DFT results

* YInO₃ in #155, cell parameters taken from YScO₃: PBEsol theoretical VBM–CBM gap 2.8 eV; vs observed: unstrained YInO3 (P63cm): band gap = 3.8 eV (powder, diffuse reflectance edge)
* Ge₃Si₂C₃ in #6: PBEsol cell length a 4.832 Å, b 3.351 Å, unit-cell edge length c 6.795 Å, ρ_calc 4.680 g/cc, average distance from each atom to its closest neighbor 1.856 Å, conventional unit cell angle β 90.22 °
* BaCaTi₂O₆ in #99: rigid-ion Morse (force field) (remark: doubtful) volume per atom 12 Å³/atom
* LaLuAl2O6 in R32, -1% uniaxial strain along [0001]: PBEsol volume per atom 10 Å³/atom
* In2GaAlO4 in P-31m: PBE ΔE vs. P-3m1 order -3.697 meV per atom
* K6ZnS4 in P63mc: r2SCAN E_form -1.3 eV atom⁻¹
* SrI₂ in #225, +3% biaxial strain parallel to (001), zero out-of-plane strain: PBE (remark: doubtful) average electron effective mass 0.28 m_0
* rock salt YN in #225, -1.6% biaxial strain parallel to (001): SCAN theoretical VBM–CBM gap 0.5 eV; vs observed: unstrained YN (Fm-3m): band gap = 1.5 eV
* RuSi in #198, cell parameters taken from CoSi: PET-OMAD-S (machine-learned potential) longitudinal sound velocity v_l (polycrystalline) 8.936 km/s, transverse acoustic velocity v_T in polycrystalline form 4.377 km/s, θ_D^el 667.6 K
* LiCaGa2 in F-43m: PBE DOS within ~0.2 eV of E_F 0.506 states/eV per atom, mean Fermi velocity ⟨v_F⟩ 5.643 10⁵ m/s
* ZrCu2Au in Fm-3m: LDA (remark: doubtful: it includes the strain energy of another functional's geometry) E_form -0.3 eV atom⁻¹
* HfNbN2 in P-6m2: PBEsol cell length a 3.024 Å, unit-cell edge length c 5.499 Å, ρ_calc 11.42 g/cc, average distance from each atom to its closest neighbor 2.211 Å